1. ErPO₄ (#63): DFT-r2SCAN cell volume per atom 13.0 Å³/atom [expt.: ErPO4 (I41/amd): volume = 11.73 Å³/atom (diffraction)]
2. BiAgSr (#194): r²SCAN+rVV10 cell volume per atom 29.5 Å³/atom [expt.: volume = 29.10 Å³/atom (diffraction)]
3. Na₃NO₄ (#8): DFT-r2SCAN cell volume per atom 11.6 Å³/atom
4. Ga₂InLuO₆ (#2): DFT-r2SCAN cell volume per atom 12.7 Å³/atom
5. defect chalcopyrite In₂ZnSe₄: optB86b-vdW cell volume per atom 27.1 Å³/atom [expt.: volume = 26.60 Å³/atom (diffraction)]
6. CuNaH₂ (#122): DFT-r2SCAN cell volume per atom 10.6 Å³/atom
7. AgS (#194): DFT-r2SCAN cell volume per atom 22.1 Å³/atom
8. AgIBr (#2): vdW-DF3-opt2 cell volume per atom 30.3 Å³/atom
9. SnNa₃ (#71): DFT-r2SCAN cell volume per atom 27.6 Å³/atom
10. AlN₂H₆Br₃ (#12): HSE06+D3 cell volume per atom 13.7 Å³/atom
11. Ga₃Mo₂Zr₃B (#193): DFT-r2SCAN cell volume per atom 16.3 Å³/atom
12. Al₈Mo₃ (#12): DFT-r2SCAN cell volume per atom 14.9 Å³/atom